Formula & Symmetry & System & Theory & Remark & Result & expt. \\
\hline
Ca₂SeSO₆ & Pmn2₁ & ε_biax = +3.6% in the (001) plane, all other strains zero & HSE06@PBE & - & computed minimum vertical band gap 5.809 eV & - \\
ordered Ga₀.₅Al₀.₅N & P4/mmm & uniaxial strain ε = -1% along [001] & DFT (LDA) & - & computed Eg 1.2 eV & - \\
PbGe2 & P-6m2 & - & PET-MAD-S 1.6 (machine-learned potential) & - & formation enthalpy 0.2 eV per atom & - \\
InAlO3 & R32 & - & DFT (LDA) & - & electron band mass 0.27 m_e & - \\
ordered MoS₀.₇₅Te₁.₂₅ & Cm & uniaxial strain ε = -1.5% along [100] & HSE06@PBE & - & computed minimum vertical band gap 0.672 eV & - \\
wolframite-type ScTaO4 & P2/c & -1% uniaxial strain along [100] & DFT-PBE & - & unit cell dimension a 4.785 Å; b-axis length 5.774 Å; unit-cell parameter c 5.167 Å; density 6.746 g cm⁻³; average nearest-neighbor distance 1.968 Å; minimum first-shell distance around Sc 2.088 Å & - \\
wurtzite cadmium sulfide & P6₃mc & - & DFT-PBEsol & - & density 4.832 g cm⁻³; average nearest-neighbor distance 2.525 Å; unit cell dimension a 4.130 Å; unit-cell parameter c 6.722 Å; average of the 4 shortest interatomic distances from the Cd site 2.526 Å & density 4.82 g/cm³ (greenockite, hexagonal), a = 4.135, c = 6.749 Å (wurtzite, 298 K) \\
ordered Sc₀.₅Al₀.₅N & P4/mmm & +3% shear deformation between [100] and [001] & DFT-HSE06 & - & computed minimum vertical band gap 1.744 eV & - \\
Al₂Ga₄P₅As & Cm & ε_biax = +2% in the (001) plane, all other strains zero & DFT-PBEsol & - & average nearest-neighbor distance 2.389 Å; minimum first-shell distance around Al 2.381 Å; largest Al–ligand distance in the first coordination shell 2.456 Å & - \\
ScMg2Se3F & P-6m2 & -3% biaxial strain in the (0001) plane & DFT-PBEsol & doubtful & orientationally averaged electronic relative permittivity εr,∞ 8.028; directionally averaged long-wavelength refractive index 2.833 & - \\
TiCrO3 & R32 & +3% biaxial strain in the (0001) plane & PBE+U & - & total magnetic moment per atom 0.7 μB/atom & - \\
ordered Ti₂In₀.₅Al₀.₅O & P6̄m2 & - & optB88-vdW & - & computed Eg 0.0 eV & - \\
SnGe₆SeTe₆ & Cm & +4.5% [100] uniaxial strain, lateral dimensions fixed & DFT-PBE & - & mh* (harmonic average over directions) 0.226 m_e & - \\
tetragonal platinum(II) sulfide & - & - & DFT-PBE & - & elastic stiffness c33 293.0 GPa; elastic stiffness c44 29.04 GPa; polycrystalline Poisson's ratio ν (Hill average) 0.379; aggregate compressional wave velocity VP 4.234 km/s; shear sound speed (polycrystalline) 1.869 km/s; Debye temperature ΘD from the average sound velocity 234.8 K & - \\
PbSnBa₂O₆ & Fm3̄m & -2% biaxial strain parallel to (001) & DFT-PBE & - & density 7.679 g cm⁻³; average nearest-neighbor distance 2.247 Å; minimum first-shell distance around Ba 2.955 Å; largest Ba–ligand distance in the first coordination shell 3.003 Å; strain component in the direction normal to (001) 1.189 % & - \\
L10 PdZn & P4/mmm & -0.8% uniaxial strain along [001] & PET-MAD-S 1.6 (machine-learned potential) & - & min. optical phonon freq. at Γ (imag. as negative) 180.5 1/cm & - \\
ordered Sc₀.₅In₀.₃₇₅Ga₀.₁₂₅N & Pm & - & DFT-r2SCAN & - & electron band mass 0.26 m_e & - \\
Al₃Ga₃P₅Sb & P3m1 & - & PET-OMat-S (machine-learned potential) & - & average volume per atom 22 Å^3/atom & - \\
HfZrSiPd & Pm & - & DFT-r2SCAN & - & average of the 9 shortest interatomic distances from the Pd site 2.814 Å & - \\
NiVAs2 & Pmn21 & +1.6% uniaxial strain along [100] & CHGNet 0.3.0 (machine-learned potential) & doubtful: it relaxed to a cell whose proportions differ from the given one's by over 8% & average volume per atom 15 Å^3/atom & - \\
zircon-type BNbO₄ & - & +1.5% shear deformation between [110] and [001] & DFT-PBE & - & average nearest-neighbor distance 1.574 Å; minimum first-shell distance around B 1.474 Å; largest B–ligand distance in the first coordination shell 1.481 Å & - \\
Ti₂WHfO₈ & Cm & +4.5% [010] uniaxial strain, lateral dimensions fixed & DFT-r2SCAN & - & average nearest-neighbor distance 1.920 Å; minimum first-shell distance around O 1.763 Å; largest O–ligand distance in the first coordination shell 2.286 Å & - \\
AlN & P63/mmc & - & HSE06@PBE & - & computed minimum vertical band gap 6.521 eV & AlN (F-43m): smallest direct gap 5.93 eV (film, spectroscopic ellipsometry) \\
ordered Zr₀.₇₅Hf₀.₂₅O₂ & Pmm2 & uniaxial strain ε = +2% along [001] & RPBE & - & electron band mass 0.88 m_e & - \\